Simulation summary

Formula & Space group & Case & Theory & Result & experiment \\
\hline
cubic Pd & No. 225 & -2% biaxial strain in the (001) plane & DFT (PBEsol) & intrinsic resistivity at 300 K 8.0 μΩ·cm & unstrained Pd (fcc, Fm-3m): resistivity = 10.5 μΩ cm (295 K) \\
tetragonal ordered Ga0.25Al0.75Sb & No. 115 & - & PBE+D3(BJ) & directionally averaged hole effective mass (harmonic mean) 0.143 m_e & - \\
antiperovskite La3InN & - & - & DFT (PBEsol) & a-axis lattice constant 5.064 Å; density 6.975 g cm⁻³; average nearest-neighbour interatomic distance 2.742 Å; average bond length from In to its 12 closest atoms 3.581 Å & a = 5.128 Å, density = 6.821 g/cm³ (cubic, calculated from X-ray lattice parameter) \\
tetragonal TiSiC2 & No. 115 & - & GW (G₀W₀@PBE) & calculated direct band gap 0.855 eV & - \\